Computed values

Cu-Ag-Sn compound Cu4AgSn in C2
functional: DFT (PBEsol)
remark: without LO-TO splitting
highest optical phonon frequency at Γ: 219 cm⁻¹

C6Cl8O4 in P-1, at 3 GPa
functional: DD-r2SCANH
theoretical electronic band gap: 4.87 eV

Hf2In2C (hafnium indium carbide) in R-3m
functional: PET-MAD-S 1.6 (machine-learned potential)
compression modulus: 97 GPa

NaAlSiSe4 in I-4, on the lattice of AgAlSiSe4
functional: DSH+SOC
theoretical lowest direct band-gap energy E_dir: 4.410 eV

Lu-Ni-Al compound LuNiAl2 in Cmcm
functional: DFT (PBEsol)
formation energy per atom: -0.65 eV atom⁻¹

Ga2SSe2 in P-3m1
functional: HSE12
theoretical electronic band gap: 0.70 eV

Mn-Al-Pt compound Mn2AlPt in P4/mmm
functional: HSE06 hybrid DFT
remark: not the ground state
theoretical electronic band gap: 0.00 eV

CuTePSe in R3m
functional: PET-MAD-S 1.6 (machine-learned potential)
atomic volume: 24.3 Å3/atom

C8H5ClN4 in P-1
functional: SOGGA
remark: doubtful: it includes the strain energy of another functional's geometry
formation energy per atom: 0.03 eV atom⁻¹

ScTi2MnO6 in R3
functional: SevenNet-l3i5 (machine-learned potential)
frequency of the lowest Γ-point optical mode (negative values denote imaginary frequencies): 143.9 cm⁻¹

Zn2HgP6F6 in C2/m
functional: r2SCAN+rVV10
theoretical lowest direct band-gap energy E_dir: 1.203 eV

Sn3Ge2SiN8 in R3m
functional: DFT (PBEsol)
harmonic average of the effective mass of holes over crystal directions: 0.644 m_e

Y4S3O4 in Amm2, at 1.5 GPa
functional: vdW-DF-cx
average electron effective mass: 0.37 m_e

tetragonal MoO2
functional: SCAN
remark: doubtful: the cells may differ in a second way, such as a distortion that only some of them made, so their differences needn't come from the stated change
DOS within ~0.2 eV of EF: 0.194 states/eV per atom
electron spin polarization in an energy window around EF: 100 %
maximum local spin moment: 1.854 μ_B

Cs2IrF6 in P-3m1
functional: SevenNet-l3i5 (machine-learned potential)
formation energy per atom: -2.25 eV atom⁻¹

GeHgS2 in P3m1
functional: r2SCAN meta-GGA
remark: doubtful: the cell is unstable against strain in DFT
elastic stiffness coefficient c11: 99.89 GPa
elastic stiffness coefficient c12: 43.21 GPa
elastic stiffness coefficient c13: 3.99 GPa
elastic stiffness coefficient c33: 20.52 GPa
elastic stiffness coefficient c44: -6.68 GPa

Sc3Zr3MnSb2 (scandium zirconium manganese antimonide) in P-62m, at 1 GPa
functional: PET-OMat-S (machine-learned potential)
atomic volume: 21.7 Å3/atom

V2MoGe2 in P4/mbm, +2% biaxial strain in the (110) plane
functional: DFT (PBEsol)
DOS within ~0.2 eV of EF: 0.939 states/eV per atom
strain-induced change in total energy: 9.821 meV atom⁻¹
avg. in-plane stress (+ = tension): 5.724 GPa

BaNiS3 in P63/mmc
functional: HISS
atomic volume: 21.5 Å3/atom

Zr7W6O30 in P3
functional: DFT (PBEsol)
frequency of the lowest Γ-point optical mode (negative values denote imaginary frequencies): 47.13 cm⁻¹

SrMnIrAs2 (strontium manganese iridium arsenide) in F222
functional: DFT (PBEsol)
DOS within ~0.4 eV of EF: 0.538 states/eV per atom
maximum local spin moment: 2.447 μ_B

Pt-Au-Sn compound Pt2AuSn4 in R-3m, +3% biaxial strain in the (0001) plane, other dimensions held
functional: r2SCAN meta-GGA
DOS within ~0.2 eV of EF: 0.335 states/eV per atom
strain-induced change in total energy: 26.51 meV atom⁻¹
avg. in-plane stress (+ = tension): 5.902 GPa

Hf-Sn compound HfSn2 in P6422
functional: DFT (PBEsol)
ρ: 10.60 g/cm³
mean nearest-neighbour distance: 2.979 Å
length of lattice vector a: 5.451 Å
length of lattice vector c: 7.596 Å
⟨dNN⟩ (Hf site, 10-fold coordination): 3.080 Å
measured: a = 5.487, c = 7.625 Å

L12 YPd3 in Pm-3m
functional: DFT (PBEsol)
remark: without LO-TO splitting
highest optical phonon frequency at Γ: 192 cm⁻¹